Calculated properties

When herzenbergite (stannous sulfide) ((001)-plane biaxial strain: -0.8%) is calculated with DFT-PBEsol (remark: doubtful: it relaxed to a cell whose proportions differ from the given one's by over 8%), the volume is 23.4 Å³ per atom. In experiments on unstrained SnS (Pnma), the volume is 24.31 Å³/atom (diffraction).

We ran rev-vdW-DF2 on C8H6N2O2Se4 (P-1, no. 2) (+1.6% biaxial (100) strain at constant perpendicular cell length) (remark: doubtful) and found that its electron effective mass is 0.72 m0.

When AgMgRbTe2 (Cmme, no. 67) is calculated with MS2, the calculated Eg is 2.32 eV.

We ran rVV10 on ordered Zn0.25Hg0.75P2 (C2/m, no. 12) ((100)-plane biaxial strain: +0.75%) (remark: doubtful: a label or description may not fit the structure that was computed) and found that its volume is 22.0 Å³ per atom.

We ran r2SCAN+rVV10 on Ga7P2As3Sb2 (Cm, no. 8) (2 GPa) and found that its photon energy at which the absorption coefficient reaches 10 μm⁻¹ is 2.206 eV, its reflectance (589 nm) is 37.71 %, its refractive index at a wavelength of 589 nm is 4.150, its 589 nm extinction coefficient is 0.358, its refractive index at a wavelength of 193 nm is 1.240 and its 193 nm extinction coefficient is 2.730.

When K3AsP2 (C2/c, no. 15) is calculated with DFT-PBEsol (remark: doubtful), the mean clamped-ion dielectric constant is 7.544 and the static refractive index n(0) averaged over directions is 2.747.

When ZnNiFe2P (P4/mmm, no. 123) is calculated with DFT-HSE06 (remark: not the ground state), the calculated Eg is 0.00 eV.

When LaFCl2 (P63/mmc, no. 194) is calculated with HSE12s, the calculated Eg (direct) is 6.129 eV.

We ran DFT-r2SCAN on Cu3CdTi8 (C2/m, no. 12) (uniaxially strained by +2.4% along [001]) and found that its electronic density of states near the Fermi level (within about 0.4 eV) is 0.821 states/eV per atom, its energy relative to the unstrained structure is 2.262 meV/atom and its σ_uniaxial (tensile > 0) is 1.819 GPa.

When GeBi2Te4 (I-4m2, no. 119) is calculated with rev-vdW-DF2, the volume is 33.5 Å³ per atom. In experiments on GeBi2Te4 (R-3m), the volume is 29.61 Å³/atom (diffraction).

When Sc5SiSeS3 (Cm) (-2.4% biaxial strain in the (010) plane) is calculated with DFT-HSE06, the calculated Eg is 0.00 eV.

We ran DFT-PBEsol on Ag3Mn2 (I4/mmm, no. 139) (remark: not the ground state) and found that its electronic density of states near the Fermi level (within about 0.2 eV) is 0.534 states/eV per atom, its spin polarisation of the electronic states near the Fermi level is -41.52 % and its largest local magnetic moment (spin contribution) is 3.827 μ_B.

We ran DFT-PBEsol on HgMn2C (R-3m, no. 166) (parallel magnetic moments) and found that its total magnetic moment per atom is 1.06 Bohr magnetons per atom.

We ran DFT-r2SCAN on Al4Cu2Rh (Cmmm, no. 65) ((001)-plane biaxial strain: -1%) and found that its volume is 14.1 Å³ per atom.

We ran r2SCAN+SOC on Mo5NbTa2 (I4/mmm, no. 139) and found that its electronic density of states near the Fermi level (within about 0.2 eV) is 0.507 states/eV per atom.

We ran DFT-PBEsol on Mn2CoPt2Pd3 (Amm2) (at 10 GPa) and found that its total magnetic moment per atom is 1.24 Bohr magnetons per atom.